Compound  Space group  Case  Theory  Remark  Result  experimental value
Ge3 Ni4 Pt1  Pm  -  PET-OMat-S (machine-learned potential)  -  volume 13.3 Å3/atom  -
Pt2GeSi  Pmm2  on the lattice of Ni2GeSi  MS2  -  near-Fermi-level density of states (DOS, window half-width ≈ 0.2 eV) 0.100 states/eV per atom  -
AlB2-type niobium diboride  P6/mmm  +1.5% [1$\bar{1}$00] uniaxial strain  r2SCAN  -  lattice parameter along the a axis 3.136 Å; lattice parameter c 3.303 Å; volumetric mass density 6.815 g cm⁻³; mean nearest-neighbour distance 2.010 Å; min. B–1NN distance 1.795 Å; distance from B to its farthest first-shell neighbor 1.821 Å  unstrained NbB2 (AlB2-type hexagonal, P6/mmm): a = 3.112, c = 3.265 Å (powder XRD); unstrained NbB2 (hexagonal, P6/mmm): density 6.92 g/cm³
Ga1 O3 Sc1  R3c  -  MACE-MPA-0 (machine-learned potential)  -  volume 11.0 Å3/atom  -
cubic potassium hexachlorotellurate  -  at 1 gigapascals  r2SCAN  -  electron effective mass 0.51 m0  -
Ti3CN2  P-3m1  -  PBE  -  near-Fermi-level density of states (DOS, window half-width ≈ 0.2 eV) 0.394 states/eV per atom  -
GaPO4  C2221  +1.6% uniaxial strain along [010]  PBEsol  -  electron effective mass 0.54 m0  -
Nb1 O5 Ta1  Pmn2$_{1}$  biaxially strained by -3% in the (001) plane  SevenNet-0 (machine-learned potential)  -  volume 13.9 Å3/atom  -
rutile hafnia  -  biaxially strained by +0.8% in the (001) plane  PBEsol  -  lowest optical phonon frequency at Γ (imaginary shown as negative) 96.95 cm^-1; relative permittivity ε$_{r}$ (electronic contribution, averaged over directions) 4.713; long-wavelength index of refraction (isotropic average) 2.171; Δn (n$_{e}$ − n$_{o}$) 0.133  unstrained HfO2 (phase not stated): electronic permittivity 4 (refractive index squared), refractive index 2.08 (at 600 nm, 298 K)
Cl2 Ni1 O2 Sn1  -  2D slab, uniaxial strain of +1.5% parallel to the shortest primitive vector, no Poisson relaxation  HSEsol  -  magnetic moment 0.33 μ_B/atom  -
Co2 Mo1 Ta4 W1  P4/mmm  biaxially strained by +1.5% in the (110) plane  CHGNet 0.3.0 (machine-learned potential)  -  volume 16.1 Å3/atom  -
Ba1 O2 P1 Sb1  P4/mmm  -  PBEsol  -  near-Fermi-level density of states (DOS, window half-width ≈ 0.2 eV) 0.467 states/eV per atom; G$_{VRH}$ 53.85 GPa; isotropic Young's modulus in the Voigt–Reuss–Hill (VRH) scheme 135.3 GPa; elastic stiffness constant C$_{11}$ 194.9 GPa; elastic stiffness constant C$_{12}$ 82.15 GPa; elastic stiffness constant C$_{13}$ 25.20 GPa  -
WGeSi  C2/m  -1.2% biaxial strain in the (010) plane  PBEsol  -  near-Fermi-level density of states (DOS, window half-width ≈ 0.4 eV) 0.181 states/eV per atom; E$_{strained}$ − E$_{unstrained}$ 6.215 meV/atom; average in-plane stress (tensile positive) -5.908 GPa  -
Mg2Zn3O5  R3m  -3% uniaxial strain along [0001]  PBE  -  calculated E$_{g}$ (direct) 1.384 eV  Zn0.6Mg0.4O (alloy, wurtzite, P63mc): optical gap 4.35 eV (film, 298 K, direct-gap plot, excitonic edge, barrier layer, optical transmittance)
ordered MnSe$_{0.5}$Te$_{0.5}$  P$\bar{6}$m2  -  AM05  -  average band velocity magnitude at E$_{F}$ 3.294 10⁵ m/s; largest atomic spin magnetic moment 3.813 μ_B  -
ordered Si$_{0.5}$Ge$_{0.5}$  Pm  -  Tersoff (force field)  without LO-TO splitting  top zone-centre optical mode 503 cm^-1  Si0.5Ge0.5 (diamond-type random alloy, Fd-3m): highest zone-centre phonon 490 cm⁻¹ (film, 300 K, Raman scattering)
Co1 Cu1 Ni1 Pt1  Pmmm  -  PET-OMat-S (machine-learned potential)  -  incompressibility 172 GPa  -
Ge2 Si3 Sn1  P3m1  biaxially strained by +0.5% in the (0001) plane  LDA  without LO-TO splitting  top zone-centre optical mode 472 cm^-1  -
TiAl  P2/m  +3% shear strain between [001] and [010]  PBEsol  -  near-Fermi-level density of states (DOS, window half-width ≈ 0.2 eV) 0.713 states/eV per atom; E$_{strained}$ − E$_{unstrained}$ 4.331 meV/atom; shear stress τ 2.878 GPa  -
Na4AgF3Br2  Immm  -2% uniaxial strain along [010]  PBEsol  -  volume 18.0 Å3/atom  -
cubic barium stannate  Pm$\bar{3}$m  biaxially strained by +2% in the (111) plane  r²SCAN+D3(BJ)  -  E$_{strained}$ − E$_{unstrained}$ 11.31 meV/atom; average in-plane stress (tensile positive) 6.478 GPa  -
Al1 B1 N2  Cm  biaxially strained by -0.5% in the (001) plane  PW91  -  volume 8.8 Å3/atom  -
Ba1 Bi1 Cd1 F1  P4/nmm  uniaxial ε_[001] = +2%, ε$_{⊥}$ = 0  PBE  without LO-TO splitting  top zone-centre optical mode 193 cm^-1  -
cesium hexaiodostannate double perovskite  -  biaxially strained by -1.5% in the (001) plane  PET-MAD-S 1.6 (machine-learned potential)  -  E$_{strained}$ − E$_{unstrained}$ 0.998 meV/atom; average in-plane stress (tensile positive) -0.254 GPa  -